Crystal & Symmetry & System & Functional & Remark & Result & expt. \\
\hline
HfOS & P2₁3 & - & DFT-PBE & - & cell volume per atom 15.5 A^3/atom & - \\
RbNaF₂ & R3̄m & cell parameters taken from CsNaF₂ & GLLB-SC & - & computed Eg^dir 11.24 eV & - \\
Ca₂TiRuO₆ & I4/m & - & DFT-PBEsol & - & cell volume per atom 11.1 A^3/atom & - \\
palmierite-type Sr₃V₂O₈ & - & - & PBE+U & - & maximum spin magnetic moment on a single atom 0.000 Bohr magnetons & - \\
2H-SnS₂ & - & under biaxial strain of -1.6% in the (0001) plane & PBE+D3(BJ) & - & strain energy 5.635 meV per atom; ⟨σ∥⟩ (tension positive) -2.518 GPa & - \\
In2GaN3 & Cm & +1.2% uniaxial strain along [001] & DFT-PBE & - & strain energy 1.030 meV per atom; uniaxial stress (tension positive) 1.907 GPa & - \\
VAsBr & Cmmm & at 1 GPa & DFT-PBEsol & - & unit-cell edge length a 8.551 Å; unit-cell parameter b 8.898 Å; c-axis length 3.220 Å; mass per unit volume 5.579 g/cm^3; average nearest-neighbor distance 2.433 Å; shortest bond length from Br to its first coordination sphere 2.460 Å & - \\
Ga₂SbB₃N₆ & R3 & pressure: 3 GPa & rev-vdW-DF2 & - & cell volume per atom 12.4 A^3/atom & - \\
Hf₃VAlSi₃ & Pm & - & SCAN & - & computed band-gap energy 0.00 eV & - \\
Zn₅S₃Se₂ & R3m & (101̄0) in-plane biaxial strain of +3%, no out-of-plane cell relaxation & DFT (LDA) & - & computed Eg^dir 1.084 eV & - \\
InS & P6₃/mmc & pressure: 2 GPa & PET-OMat-S+D3(BJ) (machine-learned potential) & - & elastic constant C44 14.38 GPa & - \\
PdNi & C2/m & - & DFT-PBEsol & - & ΔHf 0.04 eV atom⁻¹ & - \\
Pt₂CuAl₆ & I4/mmm & under biaxial strain of +0.75% in the (001) plane & DFT-PBE & - & cell volume per atom 17.2 A^3/atom & - \\
PdAuAg₆ & P4/mmm & under biaxial strain of -1.6% in the (001) plane & vdW-DF-cx & - & average DOS within approximately ±0.2 eV of the Fermi level 0.207 states/eV per atom & - \\
ZrSc₃N₄ & Pm3̄m & - & DFT-PBEsol & - & computed band-gap energy 0.00 eV & - \\
rutile TiO₂ & P4₂/mnm & uniaxial strain ε = +2% along [001] & HSEsol & - & computed Eg^dir 3.245 eV & unstrained TiO2 (rutile, P42/mnm): smallest direct gap 3.2 eV \\
galena (PbS) & Fm3̄m & NaCl-type starting structure & PET-MAD-S 1.6 (machine-learned potential) & - & Voigt–Reuss–Hill shear modulus 27.54 GPa; Young's modulus (Voigt–Reuss–Hill average) 71.12 GPa; elastic constant C11 130.9 GPa; elastic constant C12 19.63 GPa; elastic constant C44 16.49 GPa; VRH Poisson's ratio 0.291 & shear modulus 31.9 GPa (galena, single crystal, 298 K), Young's modulus 71.5 GPa (galena), C11 127 GPa (galena, single crystal, 298 K), C12 29.8 GPa (galena, single crystal, 298 K), C44 23 GPa (300 K), Poisson's ratio 0.27 (polycrystal, PECS sintered) \\
Mo & - & - & revPBE & - & bulk modulus B0 253 GPa & bulk modulus 261 GPa (fiber) \\
HgBr₂ & P4₂/nmc & under biaxial strain of -1% in the (001) plane & r2SCAN+D3(BJ) & - & out-of-plane strain ε⊥ for the (001) orientation 1.723 % & - \\
ScGaO3 & R32 & - & DFT-PBEsol & - & conduction-band effective mass 0.44 mₑ & - \\
RuCo₂Cu & Cm & under biaxial strain of +3% in the (100) plane & DFT-PBEsol & - & computed band-gap energy 0.00 eV & - \\
Sb₂IrCoO₆ & P4mm & - & DFT (LDA) & - & average DOS within approximately ±0.2 eV of the Fermi level 0.561 states/eV per atom; spin polarization near EF -36.79 %; maximum spin magnetic moment on a single atom 1.310 Bohr magnetons & - \\
Sn₄S₇Se & R3m & under biaxial strain of +2.4% in the (0001) plane & DFT-PBEsol & - & hole effective mass (harmonic mean over directions) 0.751 mₑ; strain energy 7.137 meV per atom; ⟨σ∥⟩ (tension positive) 1.998 GPa & - \\
Co₂Cu & P3̄m1 & - & DFT-PBE & - & average DOS within approximately ±0.2 eV of the Fermi level 0.718 states/eV per atom; ⟨vF⟩ 3.817 10⁵ m/s; spin polarization near EF -53.61 %; maximum spin magnetic moment on a single atom 1.602 Bohr magnetons & - \\
ScGaAl₂N₄ & Pm & - & DFT-PBEsol & - & static dielectric constant 10.7 & - \\
ZrPt3S6Se2 & P3m1 & - & PBE+D3(BJ) & - & ΔHf -0.73 eV atom⁻¹ & - \\
AgIn & R3̄m & - & optB88-vdW & - & ΔHf 0.04 eV atom⁻¹ & - \\
Hg₂HfSe₄ & I4̄ & - & DFT (LDA) & - & computed band-gap energy 1.01 eV & - \\
NiO & Fm-3m & +1.5% biaxial strain in the (001) plane, other dimensions held & rev-vdW-DF2 & not the ground state & computed band-gap energy 0.00 eV & unstrained NiO (rock salt, Fm-3m): band gap 3.7 eV \\
zincblende GaBi & F4̄3m & uniaxial strain ε = -1.6% along [001] & DFT-PBEsol & - & strain energy 0.874 meV per atom; uniaxial stress (tension positive) -0.568 GPa & - \\
GaBP₂ & P4̄m2 & - & HSE06+D3(BJ) & - & computed Eg^dir 1.474 eV & - \\
ZrTiV₂O₈ & C222 & uniaxially strained by -1.5% along [100], zero transverse strain & PET-OMat-S (machine-learned potential) & - & strain energy 2.270 meV per atom; uniaxial stress (tension positive) -4.003 GPa & - \\